Simulation summary

[DFT (LDA)] tetragonal Hf₃Ag in P4/mmm, No. 123: volume per atom = 19.5 A^3/atom
[PET-MAD-S 1.6 (machine-learned potential)] Na2YBiTe3Se in Pm: volume per atom = 31.0 A^3/atom
[r2SCAN+D3(BJ)] rhombohedral CdTiO₃ in R3c, No. 161: volume per atom = 11.2 A^3/atom [measured: CdTiO3 (Pna21): volume 11.03 Å³/atom (diffraction)]
[PET-OMat-S (machine-learned potential)] trigonal ordered Si₀.₅Ge₀.₂₅Sn₀.₂₅ in P3m1, No. 156, ε_biax = -1% in the (101̄0) plane: volume per atom = 24.4 A^3/atom